First-principles data

- KInS2 [#166]: HSE06 hybrid DFT volume 24.0 Å³ per atom; vs observed: KInS2 (C2/c): volume = 27.91 Å³/atom (diffraction)
- inverse spinel MgIn2O4 [#74]: r2SCAN meta-GGA volume 12.5 Å³ per atom
- MS2-LiB: r2SCAN meta-GGA volume 11.7 Å³ per atom
- Ac2CoInO6 [#148]: r2SCAN+U volume 13.0 Å³ per atom
- CsLiO [#62]: r2SCAN meta-GGA volume 19.4 Å³ per atom
- BaSnF4 [#129]: HSE06 hybrid DFT volume 18.4 Å³ per atom
- TlF [Pbcm]: HSE06 hybrid DFT volume 25.3 Å³ per atom; vs observed: volume = 21.68 Å³/atom (diffraction)
- jadeite (NaAlSi2O6): r2SCAN meta-GGA volume 10.1 Å³ per atom; vs observed: volume = 10.03 Å³/atom (157 K, diffraction)
- YBiF6 [Amm2]: r2SCAN meta-GGA volume 12.7 Å³ per atom
- SnO(CO3) [#38]: r2SCAN+rVV10 volume 9.6 Å³ per atom
- HfOsAs [P-62m]: r2SCAN meta-GGA volume 16.2 Å³ per atom
- Na3H3Se2S [#11]: r2SCAN+rVV10 volume 18.1 Å³ per atom
- HgNbO3 [#12]: r2SCAN+D4 volume 17.3 Å³ per atom
- NaCu2TaSe4 [P-42m]: r2SCAN+rVV10 volume 26.8 Å³ per atom
- TlInI2 [#166]: r2SCAN+rVV10 volume 41.6 Å³ per atom
- Na4SnSb3 [#38]: r2SCAN+rVV10 volume 25.8 Å³ per atom